Simulation summary

PBEsol predicts that the ErTiSi (100) surface in P4/nmm (film thickness 4.0 Å) has a surface energy of 1.51 J/m2.

rVV10 predicts that a sheet of Hf2TiTe6 in R-3 (N = 2 layers) (remark: doubtful: the k-mesh, or the interpolation on it, may be too coarse) has a density of states within about 0.2 eV of the Fermi level of 0.418 states/eV per atom.

HSE06 predicts that Cd5Hg3Te8 in Fmm2 has a calculated widest gap near the Fermi level of 0.841 eV and a calculated gap between filled and empty levels of 0.841 eV.

r2SCAN gives Au7In2Ga2 in C2/m (remark: doubtful: it relaxed to a cell whose proportions differ from the given one's by over 8%) an elastic Debye temperature of 162.4 K.

SCAN+rVV10 gives NbPd in P4/mmm a volume of 15.8 Å³/atom.

r2SCAN gives Ag substituting for Cu in delafossite YCuO2 in R-3m (1 in 7) a lattice constant a of 3.526 Å, a lattice constant c of 17.21 Å, a mean distance from the doped site to its 2 nearest neighbours of 2.042 Å and a change in volume per atom of 0.865 %.

MS-PBEl predicts that the Zr_Hg defect in stannite-type Cu2HgSnTe4 (substituted fraction x = 1/4) (remark: doubtful: it includes the strain energy of another functional's geometry) has a substitution energy of -0.37 eV.

GW (G0W0@PBE) gives KNaH2 in P4/mmm a calculated band gap of 4.66 eV.

PET-OMat-S (machine-learned potential) gives La2NiAu2 in C2/m a formation energy of -0.70 eV/atom.

Measurements on CaAuGa (Pnma) find a volume of 21.31 Å³/atom (diffraction). PET-OMat-S (machine-learned potential) predicts that CaAuGa in Imm2 has a volume of 22.0 Å³/atom.

optPBE-vdW predicts that the Mg_Sc defect (8-fold site) in Sc4IrPt2Zn in R-3m (substituted fraction x = 1/16) has a density of states within about 0.4 eV of the Fermi level of 0.565 states/eV per atom.

N12 predicts that the P_O defect in AgNCO in P2_1/m (substituted fraction x = 1/8) has a calculated widest gap near the Fermi level of 0.993 eV and a calculated gap between filled and empty levels of 0.000 eV.